DFT results

Compound; Space group; System; Functional; Result; lab value
GaAlN2; P3m1; +3% biaxial strain in the (0001) plane; GGA-PBEsol; "lowest q = 0 optical phonon frequency ν_opt (minus sign if imaginary) 87.76 cm⁻¹; mean electronic dielectric constant ε_∞ 5.342; direction-averaged n(0) 2.311; optical anisotropy Δn (n_e − n_o) 0.009"; Al0.5Ga0.5N (alloy, P63mc): electronic permittivity 4.4 (film, in the basal plane, infrared ellipsometry)
HgF2; Fm-3m; at 2.5 GPa; GGA-PBEsol; hole effective mass (harmonic mean over directions) 2.266 mₑ; -